Calculated properties

Compound	Symmetry	System	Theory	Remark	Result	experiment
CaSr2BN3	P4/mmm, No. 123	-	rSCAN	-	volume 17 Å³ per atom	-
CuPt-ordered AlInP2	-	-1% equibiaxial strain in (0001)	GFN1-xTB (tight binding)	-	volume 23 Å³ per atom	-
Co4FeGe3	P4/mmm, No. 123	-	MACE-MPA-0 (machine-learned potential)	-	shear modulus (Hill average) 49.35 GPa; Young's modulus (Hill average) 135.8 GPa; elastic constant C11 209.0 GPa; elastic constant C12 168.0 GPa; elastic constant C13 156.1 GPa; elastic constant C33 272.9 GPa	-
Fe3Rh2	I4/mmm, No. 139	-	hybrid DFT (HSE06)	-	computed band gap 0.0 eV	-
TaPt	Cmcm	+3% biaxial strain in the (010) plane	PET-OMAD-S (machine-learned potential)	without LO-TO splitting	top optical phonon 163 cm⁻¹	-
GeSi9	I-4, No. 82	-	DFT (PBEsol)	-	elastic constant C13 60.57 GPa; elastic constant C33 153.1 GPa; elastic constant C44 73.14 GPa; Poisson's ratio (Hill average) 0.228; Vickers hardness (empirical estimate) 9.187 GPa; longitudinal speed of sound in a polycrystal 8.050 km/s	-
Al7ZnBa2	P-4m2, No. 115	-	DFT (PBEsol)	-	elastic constant C44 40.92 GPa; Poisson's ratio (Hill average) 0.234; longitudinal speed of sound in a polycrystal 5.163 km/s; transverse speed of sound in a polycrystal 3.043 km/s; elastic Debye temperature 355.0 K	-
stishovite (SiO2)	P42/mnm	-	DFT (PBEsol)	-	elastic constant C33 716.2 GPa; elastic constant C44 241.5 GPa; Poisson's ratio (Hill average) 0.210; longitudinal speed of sound in a polycrystal 11.68 km/s; transverse speed of sound in a polycrystal 7.073 km/s; elastic Debye temperature 1170 K	C33 776 GPa (stishovite (rutile structure), 298 K), C44 252 GPa (stishovite (rutile structure), 298 K), Poisson's ratio 0.217 (stishovite, 298 K, isotropic aggregate average from single-crystal elastic constants), longitudinal speed of sound 11.78 km/s (polycrystal, ultrasonic), transverse speed of sound 7.36 km/s (stishovite, 298 K, isotropic average from elastic moduli), Debye temperature 1183 K (single crystal, from elastic constants, mean sound speed from measured single-crystal elastic constants)
Ga3BP4	R3m, No. 160	-	GFN1-xTB (tight binding)	-	lowest optical phonon at the zone centre (negative if imaginary) 59.88 cm⁻¹	-
Lu4Ba3O9	R3, No. 146	under uniaxial strain of +1.5% in the [1-100] direction	hybrid DFT (HSE06)	-	computed smallest direct gap 4.961 eV	unstrained Lu4Ba3O9 (R3): band gap 5.64 eV (powder, diffuse reflectance)
BaPt5	P6/mmm	-	optPBE-vdW	-	volume 20 Å³ per atom	-
HfBaN2	P4/nmm, No. 129	-	mBEEF	-	volume 18 Å³ per atom	-
Al8CoFeMn2	I4/mmm, No. 139	-	DFT (r2SCAN)	-	density of states within about 0.4 eV of the Fermi level 0.299 states/eV per atom; spin polarisation near the Fermi level -17.10 %; largest spin moment on one atom 2.887 μB	-
SnGeSi	P3m1, No. 156	+2% equibiaxial strain in (0001)	DFT (PBEsol)	-	density of states within about 0.2 eV of the Fermi level 0.052 states/eV per atom; energy relative to the unstrained cell 8.598 meV/atom; mean in-plane stress, positive in tension 2.612 GPa	-
CdTa8	I4/mmm, No. 139	-	DFT (r2SCAN)	-	volume 18 Å³ per atom	-
Zn2Pb2SSe3	R3m, No. 160	-	DFT-LDA	-	volume 27 Å³ per atom	-
Ge3Sn	C2/m, No. 12	-	DFT (PBEsol)	metallic, and in good metals electrons carry most of the heat; the lattice part leaves out scattering by electrons, so may be too high	lowest optical phonon at the zone centre (negative if imaginary) 44.93 cm⁻¹; mean lattice thermal conductivity at 300 K 21.29 W/(m K); mean lattice thermal conductivity at 300 K with a single isotope of each element 22.71 W/(m K)	-
PtSrAs	P6_3/mmc, No. 194	-	DFT (r2SCAN)	-	energy of formation -1.2 eV per atom	-
Sb2S2Se	Pnnm, No. 58	-	DFT (PBEsol)	-	highest zone-centre vibration of the computed cell 241.5 cm⁻¹	-
Pt3AlMo4	Amm2, No. 38	-	HSE03+SOC	-	computed band gap 0.0 eV	-
PdNb5	Cmmm, No. 65	-1% equibiaxial strain in (010)	PET-OMat-S (machine-learned potential)	-	volume 18 Å³ per atom	-
Zn2Ni2NbTi	P-3m1, No. 164	under uniaxial strain of +2% in the [1-100] direction	DFT (r2SCAN)	-	mean transverse strain -0.536 %	-
WPbSrO6	P312, No. 149	-	TASK	doubtful	hole mass (harmonic mean over directions) 5.638 m_e	-
MnZnF6	R-3, No. 148	fixed ZnIrF6 cell	PBEsol+DMFT	-	largest lasting moment of a d shell in the paramagnet 2.975 μB; largest instantaneous moment of a d shell 3.123 μB	-